- 4H-GaSe: HSE06@PBE calculated energy band gap 1.52 eV; vs experimental value: GaSe (P63mc): band gap 2.3 eV (film, 3 layers, 77 K, scanning tunnelling spectroscopy)
- ZnGa2S4 in I-42m, (101) surface, 18.6 Å film: HSE06@PBE calculated energy band gap 3.01 eV